{"formula": "TiWRhGa", "sg": "Imm2", "xc": "HISS", "calculated E_gap [eV]": 0.00}
{"formula": "monoclinic calcium metavanadate", "sg": "C2/m", "xc": "vdW-DF2", "calculated E_gap [eV]": 2.50}
{"formula": "hexagonal ScTi2B6", "sg": "P6/mmm", "xc": "DFT-HSE06", "calculated E_gap [eV]": 0.00}
{"formula": "tetragonal V2Ni3", "sg": "I4/mmm", "case": "constrained to the V2Pd3 lattice", "xc": "DFT-PBEsol", "calculated E_gap [eV]": 0.00}
{"formula": "orthorhombic BiSbIn2O6", "sg": "Pmn2_1", "case": "under uniaxial strain of +2% in the [001] direction, other dimensions fixed", "xc": "DD-RSH-CAM+SOC", "calculated E_gap [eV]": 3.42}
{"formula": "Ba4ClF7", "sg": "Pm", "xc": "BLYP+D3", "calculated E_gap [eV]": 5.89}
{"formula": "Cd4SSeTe2", "sg": "R3m", "case": "+1% biaxial strain in the (0001) plane", "xc": "DFT-HSE06", "calculated E_gap [eV]": 0.95}
{"formula": "RbLaIn2Cl6", "sg": "R3", "case": "+1.6% biaxial strain in the (10-10) plane", "xc": "DFT-HSE06", "calculated E_gap [eV]": 4.42}
{"formula": "tetragonal TaRh2Ga", "sg": "P4/mmm", "xc": "DFT-HSE06", "calculated E_gap [eV]": 0.00}
{"formula": "monoclinic molybdenum diarsenide", "sg": "C2/m", "case": "biaxial ε∥ = -0.8%, (001) plane", "xc": "DFT-PBEsol", "calculated E_gap [eV]": 0.00, "experiment": "unstrained MoAs2 (C2/m): band gap 0 eV (a metal, no gap)"}
{"formula": "tetragonal SrCu2Se2", "sg": "I4/mmm", "case": "constrained to the SrCu2S2 lattice", "xc": "DFT-HSE06", "remark": "doubtful: two programs disagree under PBEsol", "calculated E_gap [eV]": 1.46}
{"formula": "triclinic RbLi2InBr4Cl2", "sg": "P-1", "xc": "r²SCAN+D3(BJ)-ATM", "calculated E_gap [eV]": 3.78}
{"formula": "wurtzite CdTe", "sg": "P63mc", "case": "+1% uniaxial strain along [0001], other dimensions held", "xc": "DFT-PBEsol", "calculated E_gap [eV]": 0.63, "experiment": "CdTe (P63mc): band gap 1.47 eV (film, UV-Vis absorption)"}
{"formula": "hexagonal Pd2CdZn6", "sg": "P-62m", "xc": "HSEsol+SOC", "calculated E_gap [eV]": 0.00}
{"formula": "orthorhombic V5Si", "sg": "Cmmm", "case": "under 3 GPa pressure", "xc": "HISS", "calculated E_gap [eV]": 0.00}
{"formula": "orthorhombic Rb4Au4Se3S", "sg": "Imm2", "xc": "DFT-HSE06", "calculated E_gap [eV]": 2.73}